DFT results

compound, space group, case, theory, formation energy per atom [eV per atom], observed
SrBaGe, Pnma, -, LAK, -0.54, -
Rb4Li6Mg5H7F13, Pmmm, -, r2SCAN+rVV10, -2.37, -
VMoO5F, Pc, -, r2SCAN, -2.33, -
Rh2Fe3TeSe12, P2/m, -, r2SCAN, -0.32, -
Heusler Co2MnSi, Fm-3m, -, r2SCAN, -0.49, "formation enthalpy -169.6 kJ/mol (powder, 298 K, high-temperature direct synthesis calorimetry)"
AgBTe2, I-42d, -, HSE06+D3, 0.13, -
ZrTl2Se3, P2_1/m, -, r2SCAN, -1.06, -
AlGaCuF7, Imma, -, r2SCAN+D4, -2.89, -
MoCs3O4, P-1, -, r2SCAN+U, -1.94, -
MoWO6, P2_1/c, nonmagnetic calculation, r2SCAN, -2.19, -
germanium selenide, C2/m, -, r2SCAN+rVV10, -0.20, GeSe (Pnma): formation enthalpy -50.3 kJ/mol (298.15 K)
Al3Ru, I4/mmm, -, r2SCAN, -0.44, -